First-principles data

compound  symmetry  system  functional  remark  result  experiment
Pd3ZrSc2  Immm, orthorhombic  -  WC  -  density of states N(E) averaged over approximately EF ± 0.4 eV 0.639 states/eV per atom  -
RbSi2N2I3  Pmmn, orthorhombic  -  HLE17  doubtful  density of states N(E) averaged over approximately EF ± 0.4 eV 0.235 states/eV per atom  -
PdNi2S4  Cmmm, orthorhombic  -  PBEsol  -  density of states N(E) averaged over approximately EF ± 0.4 eV 0.594 states/eV per atom; modulus of rigidity (Hill average) 37.89 GPa; VRH Young's modulus 99.34 GPa; maximum zone-centre phonon frequency ω_max of the modelled cell 322.7 1/cm; Poisson's ratio νH in the Hill approximation 0.311; longitudinal sound velocity vl (polycrystalline) 4.974 km s⁻¹  -
Co2Ni3Cu  P4/mmm  -  PBEsol  -  density of states N(E) averaged over approximately EF ± 0.4 eV 1.032 states/eV per atom; spin polarization P close to the Fermi level -61.37 %; maximum zone-centre phonon frequency ω_max of the modelled cell 295.2 1/cm; maximum atom-resolved spin moment 1.712 μB  -
PbMn3  P4mm, tetragonal  same cell size and shape as Mn3Sn  LDA  -  density of states N(E) averaged over approximately EF ± 0.4 eV 1.045 states/eV per atom; maximum atom-resolved spin moment 1.949 μB  -
La2Ba2TeS3  Cm, monoclinic  -  PBEsol  -  density of states N(E) averaged over approximately EF ± 0.4 eV 0.441 states/eV per atom; modulus of rigidity (Hill average) 31.24 GPa; VRH Young's modulus 79.47 GPa; maximum zone-centre phonon frequency ω_max of the modelled cell 228.3 1/cm; mixing energy relative to BaLaTe2 and BaLaS2 in the R-3m structure 35.36 meV atom⁻¹; Poisson's ratio νH in the Hill approximation 0.272  -
In2AlTi6N3  C2/m, monoclinic  -  r²SCAN  -  density of states N(E) averaged over approximately EF ± 0.4 eV 0.510 states/eV per atom; maximum zone-centre phonon frequency ω_max of the modelled cell 602.0 1/cm; mixing energy relative to Ti2InN and Ti2AlN in the R-3m structure 5.405 meV atom⁻¹  -
Sn4S3Se3Te2  P3m1, trigonal  -  rVV10  -  density of states N(E) averaged over approximately EF ± 0.4 eV 0.305 states/eV per atom; modulus of rigidity (Hill average) 13.26 GPa; VRH Young's modulus 35.24 GPa; second-order elastic constant C11 73.59 GPa; second-order elastic constant C12 40.21 GPa; second-order elastic constant C13 21.49 GPa  -
Y4Si3Ge  Cm  -  r²SCAN  -  density of states N(E) averaged over approximately EF ± 0.4 eV 0.483 states/eV per atom; maximum zone-centre phonon frequency ω_max of the modelled cell 327.6 1/cm; mixing energy relative to YSi and YGe in the Cmcm structure 4.030 meV atom⁻¹  -
NiInSe2  P-6m2, hexagonal  -  HSE06  doubtful  density of states N(E) averaged over approximately EF ± 0.4 eV 0.510 states/eV per atom  -
Mn3FeNi2  P4/mmm  -  PBEsol  -  density of states N(E) averaged over approximately EF ± 0.4 eV 1.012 states/eV per atom; spin polarization P close to the Fermi level 13.11 %; maximum atom-resolved spin moment 3.390 μB  -
ZnPt2ScSr  F222, orthorhombic  -  LDA  -  density of states N(E) averaged over approximately EF ± 0.4 eV 0.535 states/eV per atom  -
PdZn2Ru  Cmmm, orthorhombic  -  optPBE-vdW  -  density of states N(E) averaged over approximately EF ± 0.4 eV 0.862 states/eV per atom  -
ZrCo2Ge2  I4/mmm, tetragonal  -  r²SCAN  -  density of states N(E) averaged over approximately EF ± 0.4 eV 0.613 states/eV per atom  -
IrGe  Pnma  -  r²SCAN  -  density of states N(E) averaged over approximately EF ± 0.4 eV 0.481 states/eV per atom  -
AgCu2SbTe4  C2/m, monoclinic  -  MS0  -  density of states N(E) averaged over approximately EF ± 0.4 eV 0.375 states/eV per atom  -
IrTi  Cmmm, orthorhombic  -  LDA  -  density of states N(E) averaged over approximately EF ± 0.4 eV 0.796 states/eV per atom  -
PdCu2Ti  P4/mmm, tetragonal  -  optB86b-vdW  -  density of states N(E) averaged over approximately EF ± 0.4 eV 1.301 states/eV per atom; spin polarization P close to the Fermi level 21.39 %; maximum atom-resolved spin moment 0.715 μB  -
IrGeTe4  P-1, triclinic  -  HSE06  -  density of states N(E) averaged over approximately EF ± 0.4 eV 0.358 states/eV per atom  -
LaZnAl  Imm2  -  N12  -  density of states N(E) averaged over approximately EF ± 0.4 eV 0.649 states/eV per atom  -
tantalum monosulfide  P6_3/mmc, hexagonal  -  optPBE-vdW  -  density of states N(E) averaged over approximately EF ± 0.4 eV 0.602 states/eV per atom; maximum zone-centre phonon frequency ω_max of the modelled cell 359.5 1/cm  -
Sn2Sc6SiTe3  C2/m, monoclinic  under an applied pressure of 1 GPa  revTPSS  -  density of states N(E) averaged over approximately EF ± 0.4 eV 0.319 states/eV per atom  -
InGaAu2Ba  F222, orthorhombic  -  r²SCAN  -  density of states N(E) averaged over approximately EF ± 0.4 eV 0.519 states/eV per atom; maximum zone-centre phonon frequency ω_max of the modelled cell 153.4 1/cm  -
AlB2-type manganese diboride  -  +0.75% axial strain in the [1-100] direction  EV93  -  density of states N(E) averaged over approximately EF ± 0.4 eV 0.213 states/eV per atom; maximum atom-resolved spin moment 2.657 μB  unstrained MnB2 (P6/mmm): ordered moment = 2.6 μB (powder, for Mn, neutron diffraction)
Ta2Nb3VAsP5  Cm  -  LDA  -  density of states N(E) averaged over approximately EF ± 0.4 eV 0.309 states/eV per atom  -
Co4Ca2B4ON  Cmmm, orthorhombic  ε = +2.4% along [100], all other strain components zero  r²SCAN  -  density of states N(E) averaged over approximately EF ± 0.4 eV 0.520 states/eV per atom; strain energy Es 6.415 meV atom⁻¹; uniaxial stress (tension positive) 7.981 GPa  -
W2SeSO8  Cm  -  BLYP  -  density of states N(E) averaged over approximately EF ± 0.4 eV 0.223 states/eV per atom  -
AlSnCu  Ima2  -  HSE06  -  density of states N(E) averaged over approximately EF ± 0.4 eV 0.271 states/eV per atom; maximum zone-centre phonon frequency ω_max of the modelled cell 230.8 1/cm; mixing energy relative to Al2Cu and Sn2Cu in the I4/mcm structure 45.06 meV atom⁻¹  -
Ag4Ni  I4/m, tetragonal  -  WC  -  density of states N(E) averaged over approximately EF ± 0.4 eV 0.653 states/eV per atom  -
NbScGe  P4/nmm, tetragonal  -  r²SCAN  -  density of states N(E) averaged over approximately EF ± 0.4 eV 0.720 states/eV per atom  -
antiperovskite InLa3N  -  -  LDA  -  density of states N(E) averaged over approximately EF ± 0.4 eV 0.559 states/eV per atom  -
ThCr2Si2-type Ir2GdSi2  -  under biaxial strain of -1% in the (001) plane  HSEsol  -  density of states N(E) averaged over approximately EF ± 0.4 eV 0.246 states/eV per atom; maximum atom-resolved spin moment 7.143 μB; strain energy Es 4.567 meV atom⁻¹; direction-averaged in-plane stress σip (positive for tension) -4.569 GPa  -